At the PBEsol level, Ga3As2Sb in I-4m2 (remark: doubtful) shows an elastic constant C44 of 43.59 GPa, a Poisson's ratio (Hill average) of 0.252, a Vickers hardness (empirical estimate) of 5.304 GPa, a longitudinal speed of sound in a polycrystal of 4.422 km/s, a transverse speed of sound in a polycrystal of 2.547 km/s and an elastic Debye temperature of 289.6 K.

At the PET-OMat-S (machine-learned potential) level, ZrSiC$_{2}$ in R3m, No. 160 shows an elastic constant C44 of 23.31 GPa, a Poisson's ratio (Hill average) of 0.341, a longitudinal speed of sound in a polycrystal of 7.172 km/s, a transverse speed of sound in a polycrystal of 3.526 km/s and an elastic Debye temperature of 494.4 K.

According to MACE-MPA-0 (machine-learned potential), Sr$_{2}$RuO$_{2}$S$_{2}$ in I4/mmm, No. 139 has an elastic constant C44 of 29.12 GPa.

According to PBE, ordered Si$_{0.5}$Ge$_{0.5}$ in P-3m1, No. 164 (at the lattice parameters of SiSn) has an elastic constant C44 of 32.70 GPa, a Poisson's ratio (Hill average) of -0.091, a longitudinal speed of sound in a polycrystal of 4.714 km/s, a transverse speed of sound in a polycrystal of 3.469 km/s and an elastic Debye temperature of 368.5 K.

At the MACE-MPA-0 (machine-learned potential) level, ordered Al$_{0.5}$In$_{1.5}$O$_{3}$ in R3, No. 146 shows an elastic constant C44 of 71.90 GPa, a Poisson's ratio (Hill average) of 0.301, a longitudinal speed of sound in a polycrystal of 6.383 km/s, a transverse speed of sound in a polycrystal of 3.403 km/s and an elastic Debye temperature of 495.8 K.

According to PET-MAD-S 1.6+D3(BJ) (machine-learned potential), ordered RbBr$_{0.5}$I$_{0.5}$ in P4/mmm, No. 123 has an elastic constant C44 of 8.41 GPa.

At the SevenNet-l3i5 (machine-learned potential) level, MgLa2SiO6 in P4/mmm shows an elastic constant C44 of 96.82 GPa, a Poisson's ratio (Hill average) of 0.263, a longitudinal speed of sound in a polycrystal of 7.056 km/s, a transverse speed of sound in a polycrystal of 4.000 km/s and an elastic Debye temperature of 589.7 K.

At the PET-OMat-S (machine-learned potential) level, trigonal Te in P3$_{1}$21, No. 152 (remark: doubtful: it relaxed to a cell whose proportions differ from the given one's by over 8%) shows an elastic constant C44 of 22.73 GPa, a Poisson's ratio (Hill average) of 0.295, a longitudinal speed of sound in a polycrystal of 2.567 km/s, a transverse speed of sound in a polycrystal of 1.385 km/s and an elastic Debye temperature of 140.5 K. When it is measured, the C44 is 31.8 GPa (single crystal), the Poisson's ratio is 0.33 (hexagonal), the longitudinal speed of sound is 2610 m/s (hexagonal, 293 K), the transverse speed of sound is 1.41 km/s (polycrystal, 98% dense, ultrasonic pulse-echo) and the Debye temperature is 153 K (low-temperature value).